Computed values

orthorhombic Ti₃Nb₃Pt₂ in No. 25
functional: PBEsol
bulk modulus: 202 GPa

monoclinic Fe₇Sn₇F₃₄ in No. 12
functional: PBEsol
remark: not the ground state
net magnetic moment: 0.71 μB/atom

tetragonal PbGe₃ in No. 115
functional: MGGAC
calculated band gap: 0.00 eV

triclinic Na₂TlInBr₄ in No. 2
functional: r²SCAN
hole mass (harmonic mean over directions): 0.253 m_e

NbCu3Al in Cmcm, +1.5% uniaxial strain along [001], other dimensions held
functional: HSE12
density of states within about 0.2 eV of the Fermi level: 0.315 states/eV per atom

orthorhombic Cs₄Mg₂Cd₂Sb₃As in No. 42, at 2 GPa
functional: r²SCAN
hole mass (harmonic mean over directions): 0.424 m_e

rhombohedral Ca₂NbBiO₆ in No. 146
functional: HSE06
calculated band gap: 3.92 eV

triclinic AlPTe₂Se₂ in No. 1
functional: MS-PBEl
remark: doubtful
hole mass (harmonic mean over directions): 0.925 m_e

monoclinic ordered Sb₄Se₀.₅S₂.₅ in No. 12
functional: rev-vdW-DF2
volume: 26.4 Å³/atom

tetragonal TaMnIr₂ in No. 123, spins parallel
functional: PBEsol
largest spin moment on one atom: 1.944 μB
density of states within about 0.4 eV of the Fermi level: 0.759 states/eV per atom
spin polarisation near the Fermi level: -31.40 %

tetragonal ordered MgSe₀.₅S₀.₅ in No. 115, -1% uniaxial strain along [100]
functional: HSE06
calculated smallest direct gap: 3.801 eV
energy relative to the unstrained cell: 0.429 meV/atom
uniaxial stress, positive in tension: -0.554 GPa

monoclinic ClI in No. 14
functional: rev-vdW-DF2
volume: 34.6 Å³/atom

Sr3Bi2S6 in R-3m
functional: MACE-MPA-0+D3(BJ) (machine-learned potential)
remark: without LO-TO splitting
highest zone-center phonon frequency: 285 cm-1

ScBiO3 in Cc, +0.75% uniaxial strain along [001]
functional: PBEsol
volume: 13.6 Å³/atom
experiment: unstrained ScBiO3 (C2): volume = 13.73 Å³/atom (diffraction)

tetragonal Sr₄As₂O in No. 107
functional: WC
calculated band gap: 1.11 eV

monoclinic YP₅ in No. 11, +3% uniaxial strain along [100]
functional: r²SCAN
energy relative to the unstrained cell: 5.304 meV/atom
uniaxial stress, positive in tension: 2.842 GPa

SrRuO3 in P63mc, at 15 GPa
functional: WC
calculated band gap: 0.00 eV
experiment: SrRuO3 (Pnma) at ambient pressure: band gap = 0 eV (a metal, no gap)

orthorhombic Mo₂VReTe₈ in No. 44, -1% biaxial strain in the (010) plane
functional: HSE06
calculated smallest direct gap: 1.177 eV

trigonal Sn₃S₂Te₄ in No. 156, +3% uniaxial strain along [11-20]
functional: rev-vdW-DF2
remark: doubtful
energy relative to the unstrained cell: 2.936 meV/atom

B4SbAsP2 in Pm, +4.5% shear strain between [010] and [001]
functional: GFN1-xTB (tight binding)
hole mass (harmonic mean over directions): 0.250 m_e
energy relative to the unstrained cell: 7.940 meV/atom
shear stress: 4.244 GPa

trigonal RbCaSbI₆ in No. 149
functional: HSE06
calculated band gap: 3.29 eV

orthorhombic ordered Co₂Sn₀.₅Ge₀.₅ in No. 26
functional: PBEsol
formation energy: -0.05 eV/atom

monoclinic Ba₈Te₃SeH₈ in No. 12
functional: AM05
remark: doubtful: it includes the strain energy of another functional's geometry
formation energy: -1.16 eV/atom

monoclinic Ru₄Rh₂NiAl₇ in No. 12, at 9 GPa
functional: r²SCAN
density of states within about 0.4 eV of the Fermi level: 0.269 states/eV per atom